Computed values

Q: What does GFN1-xTB (tight binding) give for Sn5Si3 (space group P3m1) (-0.75% biaxial strain in the (0001) plane)?
A: The V/N is 28.9 Å^3/atom.

Q: What does GGA-PBE give for La3Si2N3O4 (space group Immm) (+0.75% biaxial strain in the (001) plane)?
A: The V/N is 12.2 Å^3/atom.

Task: estimate the PET-OMat-S (machine-learned potential) result for orthorhombic Ta<sub>2</sub>NbN<sub>3</sub> (tantalum niobium nitride) (space group Pmc2<sub>1</sub>, no. 26) (+1.5% biaxial strain in the (100) plane).
Answer: V/N 11.9 Å^3/atom

Task: estimate the GGA-PBE result for orthorhombic Cu-In-Bi compound Cu<sub>6</sub>InBi (space group Pmm2, no. 25).
Answer: V/N 15.5 Å^3/atom

Q: What does MACE-MPA-0 (machine-learned potential) give for trigonal ScAlN<sub>2</sub> (scandium aluminum nitride) (space group P3m1, no. 156)?
A: The V/N is 12.4 Å^3/atom.

Task: estimate the SevenNet-0 (machine-learned potential) result for La3Y3TaNbO14 (space group P1) (-0.8% biaxial strain in the (001) plane).
Answer: V/N 14.2 Å^3/atom

Task: estimate the GGA-PBEsol result for cubic SrZrO<sub>3</sub> (space group Pm-3m, no. 221).
Answer: V/N 14.1 Å^3/atom
In the lab, SrZrO3 (Pnma) shows a volume of 13.79 Å³/atom (diffraction).

Task: estimate the PBE+D3(BJ) result for monoclinic Se<sub>5</sub>Te (space group C2, no. 5).
Answer: V/N 25.6 Å^3/atom

Q: What does GGA-PBE give for orthorhombic Ta-Ru-Co compound Ta<sub>2</sub>Ru<sub>3</sub>Co<sub>3</sub> (space group Pmmm, no. 47)?
A: The V/N is 13.5 Å^3/atom.

Q: What does MACE-MPA-0 (machine-learned potential) give for orthorhombic NaGe<sub>2</sub>N<sub>3</sub> (space group Cmc2<sub>1</sub>, no. 36) (-2.25% uniaxial strain along [010])?
A: The V/N is 12.5 Å^3/atom.

Task: estimate the r²SCAN result for In4P3Sb (space group R3m).
Answer: V/N 28.0 Å^3/atom

Q: What does GGA-PBE give for rhombohedral SiGe (space group R3m, no. 160)?
A: The V/N is 21.9 Å^3/atom.